Calculated properties

DFT-LDA run on α-MoO3 finished: highest phonon at Γ with LO-TO splitting = 1048 cm⁻¹
r²SCAN+D4 run on K3YF6 [P21/c] (remark: without LO-TO splitting) finished: highest zone-center phonon frequency = 466 cm-1
G₀W₀@r²SCAN+U with spin-orbit coupling run on CoTiO3 [R-3], on the r2SCAN+U structure finished: calculated band gap = 3.3 eV; vs measured: band gap 2.88 eV (powder, diffuse reflectance)
revPBE run on ZrTe3O8 [Ia-3] finished: electronic permittivity = 4.36
PBE0 run on rocksalt UO finished: spin moment of U = 1.78 μB
r²SCAN-L run on Ni3S2 [R32] finished: spin moment of Ni = 0.00 μB
BLYP run on rock-salt PbSe [Fm-3m] finished: formation energy = -0.6 eV/atom; vs measured: formation enthalpy -0.5332 eV/atom (298 K)
r²SCAN+D3 run on corundum-type Mg4Ta2O9 finished: formation energy = -3.1 eV/atom
revPBE+D3 run on B2 RhAl [Pm-3m, no. 221] finished: volume = 13 Å³/atom
r²SCAN+D4 run on full-Heusler Ni2MnSn finished: spin moment of Ni = 0.29 μB, spin moment of Mn = 3.83 μB
B3LYP run on zircon-type LuVO4 finished: calculated band gap = 4.8 eV; vs measured: band gap 3.79 eV (normal-incidence reflectance maximum)
r²SCAN0 run on C15 HfV2 finished: spin moment of V = 1.96 μB
r²SCANh run on L21 Pd2HfIn finished: formation energy = -0.8 eV/atom
B3LYP run on monoclinic WCl4 [C2/m, no. 12] finished: volume = 53 Å³/atom
B3LYP run on cubic NaBrO3 [P2_13, no. 198] (remark: of the electrons alone, at long wavelengths) finished: refractive index = 1.58, birefringence = 0.000; vs measured: refractive index 1.6117 (cubic, single crystal, at 672 nm)
optB88-vdW run on tetragonal LiOH [P4/nmm, no. 129] finished: volume = 9 Å³/atom; vs measured: volume 9.08 Å³/atom (diffraction)